We ran DFT (r2SCAN) on BiInO₄ (P2/c) and found that its high-frequency dielectric constant ε∞ (r2SCAN) is 6.59. We ran DFT (r2SCAN) on BaAg2S2 (P-3m1) and found that its high-frequency dielectric constant ε∞ (r2SCAN) is 6.42. When Cu₂ZnGeTeS₃ (Cm) is calculated with DFT (r2SCAN), the high-frequency dielectric constant ε∞ (r2SCAN) is 9.70. We ran DFT (r2SCAN) on CuGa5Se8 (C2) and found that its high-frequency dielectric constant ε∞ (r2SCAN) is 8.03. Experimentally, CuGa5Se8 (tetragonal ordered vacancy compound, I-42m) has an electronic permittivity of 7 (300 K, spectroscopic ellipsometry).